At the revTPSS level, a two-dimensional crystal of SrGe2As2 shows an E_vac − E_VBM of 4.39 eV. According to MACE-MPA-0+D3(BJ) (machine-learned potential), a neutral Zn vacancy (site 2 of 8) in MgCdZn8Te10 in P1 (40-atom cell, from the pure elements) has a ΔEf of 1.77 eV. At the HSE06 level, monoclinic ordered In0.125Al0.875N in No. 8 shows a calculated maximum bandgap in the neighbourhood of the Fermi energy of 4.555 eV and a calculated highest occupied to lowest unoccupied eigenvalue gap of 4.555 eV. At the r2SCAN level, a (101) slab of tetragonal Pt4AgCu5 in No. 123 (10.8 Å thick film) shows a calculated bandgap of 0.00 eV. According to r2SCAN+D3(BJ)-ATM+SOC, Sn_Ge in monoclinic Mg2Ge2PAs3 in No. 5 (1 in every 8 substituted) (remark: doubtful: it includes the strain energy of another functional's geometry) has a substitutional energy of -0.09 eV. According to HSEsol, a two-dimensional crystal of WMoVSe6 (remark: doubtful: the k-mesh, or the interpolation on it, may be too coarse) has an E_vac − E_VBM of 5.90 eV. According to PBEsol+DMFT, Al_Sn (6-fold site) in orthorhombic CuMn2Sn2 in No. 51 (12.5% Al doping) has a maximum PM-phase persistent d-shell moment of 2.884 μB and a maximum equal-time d-shell moment of 3.197 μB. According to r2SCAN, a (11-20) slab of rhombohedral Ti2NAs in No. 160 (4.7 Å thick film) (remark: doubtful: the gap is so narrow that the bands may be crossed or inverted) has a calculated minimum direct band gap of 0.216 eV. According to PBEsol, a neutral Sc vacancy in ScRhPt2 in P4/mmm (32-atom cell, from the pure elements) has a ΔEf of 5.30 eV. At the r2SCAN level, Si_Sb in tetragonal AgCuSb in No. 129 (1 in every 8 substituted) shows a near-Fermi-level density of states (DOS, window half-width ≈ 0.4 eV) of 0.314 states/eV per atom. At the WC level, rhombohedral Y2AlIr3 in No. 166 (remark: doubtful: it includes the strain energy of another functional's geometry) shows a formation energy of -0.90 eV/atom. According to r2SCAN, the (001) surface of Zr2BN in Cmcm (12.7 Å film) has a near-Fermi-level density of states (DOS, window half-width ≈ 0.2 eV) of 0.343 states/eV per atom. According to rev-vdW-DF2, a (100) slab of tetragonal CaMnSb2 in No. 129 (10.7 Å thick film) (remark: not the ground state) has an electron work function of 4.21 eV. At the PBEsol level, tetragonal Ta2V2Si4As3P in No. 107 shows an average volume per atom of 14.7 Å^3/atom. According to r2SCAN, V_Zn (q = 0) (site 1 of 3) in orthorhombic Mg2Zn5O7 in No. 44 (28-atom supercell) has an average outward relaxation of the first-neighbor shell around the defect of 0.197 angstrom and a greatest distance moved by any host atom of 0.231 angstrom. At the HSE06 level, a (010) slab of orthorhombic FeCo5 in No. 65 (10.5 Å thick film) shows an electron work function of 4.08 eV. According to PBEsol, monoclinic Eu5Pd2 in No. 15 has a formation energy of -0.49 eV/atom. In the lab, RhAsS (phase not stated) shows a band gap of 1.2 eV. According to HSE06, orthorhombic RhAsS in No. 29 has a calculated bandgap of 1.92 eV. At the MACE-MPA-0 (machine-learned potential) level, orthorhombic ordered CdS0.6Se0.4 in No. 71 shows an average volume per atom of 22.0 Å^3/atom. According to PET-OMat-S (machine-learned potential), orthorhombic Fe5Al3 in No. 65 has a formation energy of -0.25 eV/atom. At the PBEsol level, V_Se (q = 0) (next to 3 Mn) in monoclinic SrCuMnSe3 in No. 11 (24-atom supercell) shows a near-Fermi-level density of states (DOS, window half-width ≈ 0.4 eV) of 0.304 states/eV per atom, a spin polarization near the Fermi level of 58.92 %, a net spin magnetic moment per cell of 18 μB and a largest local magnetic moment (spin contribution) of 3.990 μB. At the r2SCAN+rVV10 level, V_O (q = 0) in tetragonal CsK2CoO2 in No. 139 (supercell size: 30 atoms, reference: pure elements) (remark: doubtful: the cell isn't fully relaxed) shows a ΔEf of 6.21 eV. According to HSE12, a (001) slab of tetragonal MgHfSb in No. 129 (14.7 Å thick film) has a near-Fermi-level density of states (DOS, window half-width ≈ 0.2 eV) of 0.211 states/eV per atom. According to r2SCAN, V_Zn (q = 0) (next to 4 Ir, 1 Sr and 5 Zn) in monoclinic SrIr5Zn7 in No. 5 (supercell size: 26 atoms, reference: pure elements) has a ΔEf of 1.16 eV. At the PBEsol level, a (100) slab of tetragonal FePt3 in No. 139 (3.9 Å thick film) shows a near-Fermi-level density of states (DOS, window half-width ≈ 0.2 eV) of 1.196 states/eV per atom, a spin polarization near the Fermi level of -39.17 % and a largest local magnetic moment (spin contribution) of 3.261 μB. According to r2SCAN+D3(BJ), a two-dimensional crystal of rhombohedral Zr3NbSe8 in No. 166 (1 monolayer) has a formation energy of -1.30 eV/atom. According to HSE06, a (001) slab of monoclinic Mg4Co in No. 15 (11.7 Å thick film) has a calculated bandgap of 0.00 eV. According to PBEsol, Bi substituting for Te (next to 4 Hg) in Hg3ZnSeTe3 in R3m (1 in 12) (remark: doubtful: the moment doesn't fit the electron count, so bands are partly filled on this k-mesh) has a net spin magnetic moment per cell of 0.636 μB and a largest local magnetic moment (spin contribution) of 0.119 μB. At the r2SCAN+rVV10 level, a (100) slab of tetragonal Sr2FeReO6 in No. 87 (5.5 Å thick film) shows an EA of 3.30 eV. As measured, undoped YNbO4 (C2/c) has a band gap of 4.4 eV (transmittance). According to HSE06, Bi substituting for Nb in tetragonal YNbO4 in I41/a (25% Bi) (remark: doubtful: the cells may differ in a second way, such as a distortion that only some of them made, so their differences needn't come from the stated change) has a calculated maximum bandgap in the neighbourhood of the Fermi energy of 3.794 eV and a calculated highest occupied to lowest unoccupied eigenvalue gap of 3.794 eV. According to r2SCAN, P_Te (site 5 of 6) in a sheet of Bi2SbGaTe6 (1 in every 12 substituted) (remark: doubtful) has an electron work function of 5.29 eV. At the SevenNet-0 (machine-learned potential) level, VCr2Co3Rh2 in C2/m shows a formation energy of -0.05 eV/atom.